DFT results

Crystal; Symmetry; System; Method; Remark; Result; experiment
CaHO4P; P21; -; GGA-PBEsol; -; atomic volume 10.7 Å3/atom; CaHO4P (P1): volume 11.05 Å³/atom (diffraction)
BP doped with beryllium (10^19 cm⁻³) and nitrogen (10^15.37 cm⁻³) and annealed at 600 °C following growth at 1100 °C in 10^−1 bar of hydrogen with anion share 0.5; -; -; VASP (PBEsol with hybrid band edges); -; "base-10 logarithm of the hole concentration per cm³ 18.76; acceptor level above the valence band maximum 0.0792 eV; supersaturation expressed as a chemical potential difference 0.470 eV"; -
delafossite AgO2Tm; -; -; r2SCAN meta-GGA; -; "volumetric mass density 8.18 g/cc; energy relative to competing phases -7 meV/atom"; -
Cd in 700 nm of Ga21In15N36, doped to 1e17 cm⁻³; -; -; VASP (PBE); -; "E_t − E_v 0.1519 eV; log10 of the Shockley–Read–Hall lifetime -3.59 s; power conversion efficiency (PCE) 19.5 %"; -
lead platinum chloride PbPtCl6; R-3; -; r²SCAN+rVV10; -; net spin moment 0.00 μ_B/atom; -
Si: silicon with 3 B and 1 Ga added, and 3 Si removed, in charge state −1, structure 81f421; -; -; our DFT code (PBEsol); -; energy relative to the initial configuration 0.05 eV; -
intermetallic Hf2OsIr2Pt3; C2/m; -; r2SCAN meta-GGA; -; "highest magnetic moment on any atom 0.15 μ_B; μ_0M_s 0.02 T; absolute value of the spin polarization at E_F 0.0 %; energy advantage of parallel spin alignment over the best alternative arrangement 2 meV per magnetic atom"; -
HoSF; P4/nmm; -; r2SCAN meta-GGA; 4f moments left out; net spin moment 0.00 μ_B/atom; -
ilmenite-type O3SbTl; -; -; r²SCAN+rVV10; -; "volumetric mass density 7.21 g/cc; energy relative to competing phases -82 meV/atom; crystal binding energy relative to isolated atoms 4.17 eV per atom"; -
LaEr2S3F3; P4/nmm; -; HSE06 hybrid DFT; 4f levels left out; computed energy gap 1.80 eV; -
terbium iridium silicide TbIrSi3; I4mm; (100) surface; r2SCAN meta-GGA; -; WF 4.30 eV; -
rubidium scandium indium oxide Rb2ScInO4; Pm; -; r2SCAN meta-GGA; -; formation enthalpy -2.29 eV per atom; -
intermetallic Pt3AuBi8(10-11); R-3; -; RPBE; -; "DFT-RPBE H2O dissociation barrier starting from the gas-phase molecule 1.18 eV; RPBE energy of H2O fragments coadsorbed on neighboring sites 0.75 eV; E_TS for H2O dissociation in RPBE 1.18 eV"; -
Al3P2S2Tl; I-4m2; -; rev-vdW-DF2; -; formation enthalpy -0.77 eV per atom; -
KO6TeV; Ima2; neutral missing O atom (Va_O); r²SCAN+U; -; change in net magnetic moment per vacancy 0.00 μ_B; -
lithium titanium sulfide LiTi2S4; P-3m1; -; vdW-DF-cx; -; net spin moment 0.00 μ_B/atom; -
magnesium mercury oxide MgHgO2; R-3m; -; G₀W₀@r²SCAN; -; computed E_g,dir − E_g (G0W0, no excitonic effects) 0.51 eV; -
intermetallic MgIn; P4/mmm; -; r2SCAN meta-GGA; -; atomic volume 22.7 Å3/atom; volume 23.03 Å³/atom (diffraction)
NaGe2N3; Cc; -; HSE06 hybrid DFT; -; computed minimum direct band gap 2.96 eV; -
Li2Ba2LaP2; R-3m; (0001) surface; RPBE; -; "energy of hydrogen adsorption with the revised Perdew–Burke–Ernzerhof (RPBE) functional -0.83 eV; energy of nitrogen adsorption with the revised Perdew–Burke–Ernzerhof (RPBE) functional -1.16 eV; hydrogen adsorption energy minus nitrogen adsorption energy calculated with the RPBE functional 0.33 eV"; -
lithium barium nitride LiBa3N; P63/mmc; -; GGA-PBE; -; formation enthalpy -0.28 eV per atom; -
WSe2:Nb ([Nb] = 10^20.6 cm⁻³, growth temperature 1100 °C, anion share 0.65); -; -; our DFT code (r²SCAN); -; "base-10 logarithm of the hole concentration per cm³ 20.60; base-10 logarithm of the equilibrium solubility in cm⁻³ 21.08; supersaturation expressed as a chemical potential difference -0.328 eV"; -
Cd in AlN; -; -; VASP (PBE+U); -; "E_t − E_v 1.086 eV; log10(h⁺ capture coeff.) -8.21 cm³/s; DLTS T_max 547 K; photoluminescence energy 4.09 eV"; -
uranium rhodium silicide URh2Si2; I4/mmm; -; r2SCAN meta-GGA; -; atomic volume 16.4 Å3/atom; volume 15.94 Å³/atom (diffraction)